| crystal | space group | observed | method | remark | top optical phonon [cm-1] |
|---|---|---|---|---|---|
| Er2SbSe | R-3m | - | PET-OMat-S (machine-learned potential) | without LO-TO splitting | 160 |
| GaNaS2 | I-42d | - | PET-OMAD-S (machine-learned potential) | without LO-TO splitting | 366 |
| LiPdV2 | P4/mmm | - | DFT (PBEsol) | without LO-TO splitting | 502 |
| Ir2FeMg | Fm-3m | - | PET-OMat-S (machine-learned potential) | without LO-TO splitting | 348 |
| LiGeBiSe3 | P3m1 | - | DFT (PBEsol) | without LO-TO splitting | 248 |
| CoTi4Se8 | C2/m | - | PET-OMat-S (machine-learned potential) | without LO-TO splitting | 311 |
| Nb3CrAl2C2 | P3m1 | - | DFT (PBEsol) | without LO-TO splitting | 667 |
| CaCN2 | I-42d | CaCN2 (R-3m): highest zone-centre phonon 2031 cm⁻¹ (powder, IR absorption) | DFT (PBEsol) | without LO-TO splitting | 2071 |
| GaCuSr | P63/mmc | - | DFT (r2SCAN) | without LO-TO splitting | 176 |
| Rh2MnTi | P4/mmm | - | DFT (PBEsol) | not the ground state; without LO-TO splitting | 265 |
| PbTa8 | I4/mmm | - | PET-OMat-S (machine-learned potential) | without LO-TO splitting | 166 |
| AuKTeSe2 | C2/c | - | DFT (PBEsol) | without LO-TO splitting | 230 |
| Ni7W | Fm-3m | - | MEAM (force field) | without LO-TO splitting | 354 |
| Mn3Fe4Co | P2/m | - | MEAM (force field) | without LO-TO splitting | 284 |
| AlGa2AsP2 | C2221 | - | DFT (PBEsol) | without LO-TO splitting | 432 |
| RbAsBr4 | C2 | - | SevenNet-l3i5 (machine-learned potential) | without LO-TO splitting | 253 |